Computed values

AgAlSSe (No. 160), Zn dopant on an Al site, under +3% of biaxial strain in the (0001) plane (on the ordered crystal's own axes), 7.69% Zn by PBE => lattice parameter a 4.208 Å, lattice parameter c 19.61 Å, mean nearest-neighbor distance d_NN of the dopant site 2.243 Å, relative change in volume per atom 0.139 %
Ti2Rh (No. 140), Ag dopant on a Rh site, 12.5% Ag by r2SCAN => lattice parameter a 6.086 Å, lattice parameter c 5.367 Å, average nearest-neighbor distance at the 10-coordinate dopant site 2.714 Å, relative change in volume per atom 0.236 %
GaBAl2As2Sb2 (No. 8) by PBEsol => lattice parameter a 13.26 Å, b-axis lattice constant 4.002 Å, lattice parameter c 6.993 Å, ρ_calc 4.788 g/cm³, ⟨d_NN⟩ 2.328 Å, conventional unit-cell parameter β 99.39 degrees
WMo (No. 123), under +0.75% of biaxial strain in the (001) plane by PBE => lattice parameter a 3.193 Å, lattice parameter c 3.157 Å
Ba2S3 (No. 109) by PBE => lattice parameter a 6.098 Å, lattice parameter c 16.14 Å, ρ_calc 4.105 g/cm³, ⟨d_NN⟩ 2.728 Å, minimum distance between any two atoms 2.110 Å [experimental value: a = 6.112, c = 15.95 Å (experimental cell quoted from ICSD 70058), density 4.13 g/cm³ (single crystal, X-ray density, X-ray diffraction)]
TiGeSi (Fdd2) by r2SCAN => lattice parameter a 4.906 Å, b-axis lattice constant 8.644 Å, lattice parameter c 8.433 Å, ρ_calc 5.519 g/cm³, ⟨d_NN⟩ 2.577 Å, minimum distance between any two atoms 2.574 Å
Hf2TiN3 (I4/mmm), Nb substituting for Hf, 1 in 10 by PBEsol => lattice parameter a 3.119 Å, lattice parameter c 13.23 Å, average nearest-neighbor distance at the 6-coordinate dopant site 2.229 Å, relative change in volume per atom -0.536 %
In2TeSe (No. 160) by PBE+D3(BJ) => lattice parameter a 4.187 Å, lattice parameter c 25.39 Å, ρ_calc 5.638 g/cm³, ⟨d_NN⟩ 2.756 Å, mean interlayer distance 8.463 Å